We ran DFT (PBEsol) on ZrO2 (P42/nmc) and found that its volume is 11.0 Å³ per atom. In the lab, it shows a volume of 11.16 Å³/atom (diffraction).
When the manganese silver selenide MnAg$_3$Se$_4$ (I$\bar{4}$2m) (↑↓↑↓ spin stacking of (110) planes) is calculated with DFT (PBEsol), the volume is 23.7 Å³ per atom.
When InCrFBrCl (Pmm2) (spins alternating (001) planes) is calculated with DFT (r2SCAN), the density of states within about 0.2 eV of the Fermi level is 0.094 states/eV per atom, the largest spin moment on one atom is 3.729 μB and the energy relative to the ferromagnetic start is 40.88 meV per Cr atom.
When ordered Sc$_2$Cd$_{0.5}$Zn$_{0.5}$Cu (R$\bar{3}$m) (-1.5% biaxial strain parallel to (0001)) is calculated with r²SCAN+D3(BJ)-ATM, the volume is 17.9 Å³ per atom.
We ran r²SCAN+SOC on the Be-Hf-Nb compound Be$_8$HfNb$_3$ (Fmmm) and found that its density of states within about 0.4 eV of the Fermi level is 0.376 states/eV per atom.
When the Ta-Mo compound Ta$_7$Mo (R$\bar{3}$m) (+3.6% uniaxial deformation along [1$\bar{1}$00]) is calculated with DFT (LDA), the theoretical band gap is 0.00 eV.
When Ru4NiSi5 (C2/m) is calculated with DFT (r2SCAN), the density of states within about 0.2 eV of the Fermi level is 0.500 states/eV per atom.
We ran DFT (LDA) on In$_2$GeF$_4$ (I4/mmm) and found that its theoretical band gap is 0.31 eV.
When the Pt-Ni-Pb compound Pt$_2$Ni$_3$Pb$_4$ (P3m1) (at a pressure of 6 GPa) is calculated with hybrid DFT (HSE06), the theoretical band gap is 0.00 eV.
We ran DFT (PBEsol) on the ruthenium oxide RuO$_2$ (C2/m) and found that its density of states within about 0.2 eV of the Fermi level is 0.537 states/eV per atom, its shear modulus (Hill average) is 62.97 GPa, its Young's modulus (Hill average) is 169.9 GPa, its Poisson's ratio (Hill average) is 0.349, its longitudinal speed of sound in a polycrystal is 6.371 km/s and its transverse speed of sound in a polycrystal is 3.066 km/s.
When AgBC$_4$P$_4$ (P$\bar{4}$3m) is calculated with r²SCAN+D4, the onset of strong absorption (10 per μm) is 3.357 eV, the reflectance at 589 nm is 15.29 %, the refractive index at 589 nm is 2.284, the extinction coefficient at 589 nm is 0.000, the refractive index at 193 nm is 0.962 and the extinction coefficient at 193 nm is 0.438.
When CO$_2$ (Pa$\bar{3}$) (at a pressure of 2 GPa) is calculated with HSE06+D3 (remark: doubtful: two programs disagree under rVV10), the change in volume is -14.40 %.
When the nickel silicide Ni$_3$Si (Pm$\bar{3}$m) (-2% biaxial strain parallel to (110)) is calculated with MACE-MPA-0 (machine-learned potential), the energy relative to the unstrained cell is 11.12 meV/atom and the mean in-plane stress, positive in tension is -8.420 GPa.
When the Nb-Ni-Zn compound Nb$_2$Ni$_2$Zn$_3$ (C2/m) (+2% uniaxial deformation along [010], cell otherwise fixed) is calculated with SevenNet-l3i5 (machine-learned potential), the energy relative to the unstrained cell is 3.500 meV/atom and the uniaxial stress, positive in tension is 3.808 GPa.
When SnS2 (P63/mmc) is calculated with DFT (LDA), the theoretical band gap is 0.00 eV. Measurements on SnS2 (CdI2 type, P-3m1) find a band gap of 2.21 eV (single crystal, 300 K, indirect, allowed transitions, optical absorption).
When the sodium gold sulfide NaAuS$_2$ (C2/m) is calculated with DFT (PBEsol), the theoretical band gap is 0.17 eV.